Simulation summary

| compound | method | calculated bandgap energy [eV] | observed |
|---|---|---|---|
| cubic double perovskite BYNO | HSE06@PBE | 4.9 | band gap 3.8 eV (powder, diffuse reflectance) |